Computed values

Task: estimate the PET-OMAD-S (machine-learned potential) result for Sr₃Hf₃Al₁₆ in C2/m.
Answer: ΔH_f -0.2 eV per atom

Q: What does DFT (r2SCAN) give for PbSnO₃ in P4mm?
A: The computed smallest direct gap is 2.754 eV.
Experimentally, PbSnO3 (Fd-3m) has a band gap of 2.8 eV (powder, UV-vis diffuse reflectance).

Task: estimate the DFT (PBE) result for MnSe in P63/mmc (+1.5% biaxial strain in the (10-10) plane) (remark: without LO-TO splitting).
Answer: highest optical phonon frequency at Γ 189 cm-1

Q: What does PBE0@PBE give for Al3P2As in P3m1 (+1.5% uniaxial strain along [1-100], other dimensions held)?
A: The computed VBM–CBM gap is 2.8 eV.

Task: estimate the MACE-MPA-0 (machine-learned potential) result for Mn3Fe3GaGe in P4mm (+1.5% biaxial strain in the (001) plane).
Answer: average volume per atom 13 Å³/atom

Task: estimate the MACE-MPA-0 (machine-learned potential) result for cubic CaTiO3 in Pm-3m.
Answer: isotropic aggregate V_P 9.060 km s⁻¹, transverse elastic wave velocity in the polycrystal 5.133 km s⁻¹ and Debye temperature Θ_D from the average sound velocity 747.3 K
Measurements on CaTiO3 (Pnma) find a Debye temperature of 750 K (calorimetric, from low-temperature heat capacity). Measurements on CaTiO3 (orthorhombic, Pnma) find a transverse speed of sound of 5.07 km/s (polycrystal). Measurements on CaTiO3 (perovskite, Pnma) find a longitudinal speed of sound of 8.84 km/s (isotropic aggregate).

Task: estimate the PET-OMat-S (machine-learned potential) result for tetragonal BaNi₂As₂ in I4/mmm (at 3 gigapascals).
Answer: average volume per atom 19 Å³/atom

Q: What does DFT (PBE) give for GeSi₃O₈ in Pmmm ([001] axis strained by -1.5%, remaining dimensions unchanged)?
A: The hole conductivity effective mass (directional harmonic mean) is 1.293 m_e, the strain energy is 3.138 meV/atom and the σ_uniaxial (tensile > 0) is -8.107 GPa.

Q: What does DFT (PBEsol) give for B7N4P3 in R3m (-1.5% biaxial strain in the (0001) plane)?
A: The out-of-plane strain normal to (0001) is 0.521 %.

Task: estimate the DFT (PBE) result for Sr₃SiSe in P3m1 (at 4 gigapascals) (remark: without LO-TO splitting).
Answer: highest optical phonon frequency at Γ 300 cm-1

Q: What does DFT (r2SCAN) give for K₂MnPI in Ima2 (NM calculation) (remark: doubtful: it includes the strain energy of another functional's geometry)?
A: The energy difference ΔE with respect to the ferromagnetically initialised state is 2441 meV per Mn atom.

Q: What does DFT-LDA give for LiAlNCl in R3m?
A: The CBM effective mass is 0.79 m_e.